First-principles data

[SevenNet-0 (machine-learned potential)] LuAu5 (F-43m): mean atomic volume = 19.7 Å^3/atom
[mBEEF] CuAu-ordered CuGaS2 (P-4m2, no. 115): mean atomic volume = 18.6 Å^3/atom; vs experiment: CuGaS2 (I-42d): volume = 18.75 Å³/atom (diffraction)
[PBEsol] KClF2 (C2/m): mean atomic volume = 22.2 Å^3/atom
[PBEsol] Y2VPO8 (I-4m2): mean atomic volume = 12.5 Å^3/atom